DFT results

PBE0@PBE run on Ag₂BrCl₃Na₂ (Pmm2, No. 25), +2.4% biaxial strain in the (001) plane finished: theoretical VBM–CBM gap = 4.36 eV
vdW-DF-cx run on SnMo3Se2Te6 (Imm2) finished: theoretical VBM–CBM gap = 0.00 eV
GW (G0W0@PBE) run on AuO₆ScSn₂ (Pmm2, No. 25), at 10 GPa finished: theoretical VBM–CBM gap = 1.02 eV
GLLB-SC run on A-type yttrium oxide (P3̄m1, No. 164), +1.5% shear strain between [11-20] and [0001] finished: theoretical VBM–CBM gap = 7.57 eV; vs experiment: unstrained Y2O3 (Ia-3): band gap = 5.8 eV
GGA-PBEsol run on Lu₂O₃ (lutetium oxide) (P3̄m1, No. 164) finished: theoretical VBM–CBM gap = 4.24 eV; vs experiment: Lu2O3 (Ia-3): band gap = 5.5 eV (optical edge)
GGA-PBE run on Ga7AlN2Sb6 (R3m) finished: theoretical VBM–CBM gap = 0.00 eV
GW (G0W0@PBE) run on LaScO3 (P3m1) finished: theoretical VBM–CBM gap = 5.21 eV; vs experiment: LaScO3 (Pnma): band gap = 6.0 eV (onset of optical conductivity)
HSE run on AlBSb2 (Pmma), at 6 GPa finished: theoretical VBM–CBM gap = 0.00 eV
GGA-PBEsol run on ordered Ge₀.₂₅Si₀.₇₅ (R3m, No. 160), +2.4% uniaxial strain along [0001], other dimensions held finished: theoretical VBM–CBM gap = 0.32 eV
GGA-PBE run on Ge₅Se₆Sn (Pm, No. 6), +1% biaxial strain in the (001) plane finished: theoretical VBM–CBM gap = 0.15 eV
GW (G0W0@PBE) run on ScNbN2O (Cmmm), +2% uniaxial strain along [010] finished: theoretical VBM–CBM gap = 2.20 eV
HSE06@PBE run on RuO₄ (ruthenium tetroxide) (C2/c, No. 15) finished: theoretical VBM–CBM gap = 3.70 eV